Simulation summary

| formula | symmetry | case | theory | remark | result | measured |
|---|---|---|---|---|---|---|
| LiNbO3-type ZnTiO3 | R3c | -4.5% uniaxial strain along [0001] | r2SCAN | - | lowest q = 0 optical phonon frequency ν_opt (minus sign if imaginary) 128.0 cm^-1; relative permittivity ε_r (electronic contribution, averaged over directions) 5.689; mean long-wavelength refractive index 2.385; birefringence (n_e − n_o) -0.177 | - |
| rhombohedral SnTlBr3 | R-3, No. 148 | - | MVS | - | harmonic average of the effective mass of holes over crystal directions 0.711 m_0 | - |
| orthorhombic Lu2O3 | Pnma, No. 62 | - | r2SCAN | - | cell volume per atom 11.9 Å3/atom | Lu2O3 (I213): volume 14.02 Å³/atom (diffraction) |
| ZrHf3Al2C2 | P3m1 | - | r2SCAN | - | formation energy -0.79 eV atom⁻¹ | - |
| rhombohedral AuBa2Si | R3m, No. 160 | - | optB86b-vdW | - | cell volume per atom 37.5 Å3/atom | - |
| tetragonal Ga3AgAs2Te2 | P-4m2, No. 115 | - | B3PW91 | - | calculated minimum direct energy gap 0.952 eV | - |
| hexagonal MoN | P6_3/mmc, No. 194 | pressurized to 6 GPa | PBEsol | - | basal-plane resistivity due to electron-phonon scattering at room temperature 10.15 μΩ-cm; phonon contribution to the c-axis resistivity at room temperature 39.14 μΩ-cm; λ_ep 0.602; mean free path of electrons at room temperature 5.912 nm | - |
| V3Ni | Pm-3n | - | PBEsol | - | cell volume per atom 12.2 Å3/atom | - |
| tetragonal ordered Ga0.6Al0.4As | I-4m2, No. 119 | lattice fixed to that of Ga3Al2P5 | HSE06 | - | calculated minimum direct energy gap 2.026 eV | Ga0.6Al0.4As (alloy, F-43m): band gap 1.92 eV (film, 296 K, band-edge photoluminescence peak energy, composition by AES) |
| monoclinic ordered SiSe0.5S1.5 | P2_1, No. 4 | - | HSE06+D3 | - | mean separation ⟨d⟩ between sulfur and its 2 closest neighbors 2.131 Å; mean separation ⟨d⟩ between selenium and its 2 closest neighbors 2.266 Å | - |
| hexagonal CoGe2 | P-62m, No. 189 | - | PBEsol | - | magnetic moment 0.12 μB per atom | - |
| GaAl2BN4 | I-42m | -3% biaxial strain in the (001) plane, other dimensions held | PBEsol | - | total energy per atom referenced to zero strain 29.72 meV/atom; average in-plane stress (σ_xx + σ_yy)/2 (tensile > 0) -17.84 GPa | - |
| rhombohedral Zn3CaO4 | R-3m, No. 166 | - | LDA | - | electron effective mass m* 0.24 m_0 | - |
| W3MoS5Se3 | P3m1 | -0.8% uniaxial strain along [11-20] | GFN1-xTB (tight binding) | doubtful: it relaxed to a cell whose proportions differ from the given one's by over 8% | total energy per atom referenced to zero strain 0.639 meV/atom; stress along the uniaxial loading direction (positive for tension) -1.453 GPa | - |
| monoclinic Ga3AlN2PAs | Cm, No. 8 | - | PBEsol | - | cell volume per atom 15.7 Å3/atom | - |
| monoclinic Bi2HgCdAs2 | Pm, No. 6 | - | PBEsol | - | Debye temperature from elastic wave velocities 152.0 K | - |
| hexagonal Zn4CuHf | P6/mmm, No. 191 | - | PBEsol | - | cell volume per atom 14.6 Å3/atom | - |
| LaSc2Ga3 | P4/mmm | -0.8% biaxial strain in the (001) plane | r2SCAN | - | ε_⊥ (normal to the (001) plane) 0.775 % | - |
| tetragonal Zn2Au2La | I4/mmm, No. 139 | +1.5% axial strain along [001] at fixed cross-section | WC | - | average DOS within approximately ±0.2 eV of the Fermi level 0.573 states/eV per atom; total energy per atom referenced to zero strain 1.461 meV/atom; stress along the uniaxial loading direction (positive for tension) 1.807 GPa | - |
| ZrSeTe | C2/m | - | rVV10 | - | cell volume per atom 29.0 Å3/atom | - |
| monoclinic Ir2SbAsSe2 | P2_1, No. 4 | - | LDA | - | calculated band gap 0.89 eV | - |
| rhombohedral NbLi3SeTe3 | R3m, No. 160 | - | r2SCAN | - | ρ 4.281 g/cm³; ⟨d_NN⟩ 2.609 Å; unit cell dimension a 11.50 Å; c-axis length 5.846 Å; average of the 5 shortest interatomic distances from the Li site 3.140 Å | - |
| monoclinic Bi2Ag2S3Se | C2, No. 5 | - | AK13 | - | electron effective mass m* 0.33 m_0 | - |
| trigonal LaSr | P-3m1, No. 164 | lattice fixed to that of CaLa | r2SCAN+SOC | - | average DOS within approximately ±0.2 eV of the Fermi level 1.167 states/eV per atom | - |
| Cd4MgSe5 | I-4m2 | - | PBEsol | - | cell volume per atom 27.7 Å3/atom | - |
| cubic PbCoFeCr | F-43m, No. 216 | - | HISS | - | magnetic moment 2.34 μB per atom | - |
| orthorhombic ordered W0.5Mo0.5Co | Cmmm, No. 65 | - | HSE06 | - | calculated band gap 0.00 eV | - |
| AuAgCl6 | R-3 | -0.5% biaxial strain in the (0001) plane | r2SCAN | - | lowest q = 0 optical phonon frequency ν_opt (minus sign if imaginary) 72.27 cm^-1 | - |
| orthorhombic SnPbS2 | Amm2, No. 38 | - | HSE06 | - | calculated minimum direct energy gap 1.333 eV | - |
| monoclinic MoTaNb2 | C2/m, No. 12 | - | rVV10 | - | average DOS within approximately ±0.2 eV of the Fermi level 1.224 states/eV per atom; average v_F 4.990 10⁵ m/s | - |
| trigonal SnPb2STe2 | P3m1, No. 156 | pressurized to 3 GPa | CHGNet 0.3.0 (machine-learned potential) | without LO-TO splitting | highest optical phonon frequency at Γ 133 cm^-1 | - |
| tetragonal LaMg2Si2 | P4/mmm, No. 123 | - | LDA | - | formation energy -0.51 eV atom⁻¹ | - |